{"compound": "Au₃PdLi₄", "space_group": "Im3̄m", "method": "r2SCAN meta-GGA", "volume [Å³ per atom]": 14.3}
{"compound": "TiO₂ (titania)", "space_group": "P3̄1m", "method": "HSE06 hybrid DFT", "volume [Å³ per atom]": 10.1, "lab value": "TiO2 (P42/mnm): volume = 10.39 Å³/atom (diffraction)"}
{"compound": "InAlSe2", "space_group": "I4/mcm", "method": "r2SCAN+rVV10", "density [g/cm³]": 4.91, "energy above competing phases [meV/atom]": 50, "cohesive energy [eV/atom]": 3.73}
{"compound": "Ni₅Sr₆O₁₅", "space_group": "R3̄", "method": "r2SCAN+U", "remark": "the magnetic order is undecided", "magnetic moment [μB per atom]": 0.08}